First-principles data

## ordered Ba0.5Sr0.5TiO3 [I4mm, #107]
rigid-ion Morse (force field) results
remark: doubtful
volume: 12.5 A^3/atom

## FeCoNi2 [Cm, #8]
MACE-MPA-0 (machine-learned potential) results
volume: 11.2 A^3/atom

## Cd4S3O [P-43m, #215]
DFT-PBEsol results
volume: 22.2 A^3/atom

## Pb6TeS2Se3 [Cm, #8]
PET-OMAD-S (machine-learned potential) results
volume: 28.8 A^3/atom

## MgO [Fm-3m]
PET-MAD-S 1.6 (machine-learned potential) results
volume: 9.3 A^3/atom
observed: volume 9.34 Å³/atom (diffraction)

## niobium tetrachloride (NbCl4) [C2/m, #12]
r2SCAN+D3(BJ)-ATM results
volume: 24.8 A^3/atom
observed: volume 24.57 Å³/atom (diffraction)

## ordered CoGe0.5Si0.5 [P21, #4]
SevenNet-l3i5 (machine-learned potential) results
volume: 11.7 A^3/atom

## ordered CsI0.5Br0.5 [P4/mmm, #123]
AM05 results
volume: 44.4 A^3/atom

## 2H beta-gallium(II) selenide
PET-OMAD-S+D3(BJ) (machine-learned potential) results
volume: 22.9 A^3/atom
observed: volume 24.13 Å³/atom (diffraction)

## PtNiAl2 [Pmn21, #31]
DFT-PBE results
volume: 14.1 A^3/atom

## ordered Hf0.5Ti0.5Si2 [Amm2, #38]
PET-OMAD-S (machine-learned potential) results
volume: 14.9 A^3/atom

## SiS2 [P42/nmc]
r2SCAN+D3(BJ) results
volume: 20.7 A^3/atom
observed: SiS2 (I-42d): volume 21.34 Å³/atom (diffraction)

## La2ThIr3Cd3 [Amm2, #38]
PET-OMat-S (machine-learned potential) results
volume: 23.2 A^3/atom

## thortveitite (scandium disilicate) [C2/m, #12]
rigid-ion Morse (force field) results
volume: 11.7 A^3/atom
observed: volume 11.47 Å³/atom (diffraction)

## Sn2PbSi [R3m, #160]
DFT-PBEsol results
volume: 32.3 A^3/atom

## GaAl2N3 [Cm, #8]
PET-OMat-S (machine-learned potential) results
volume: 11.0 A^3/atom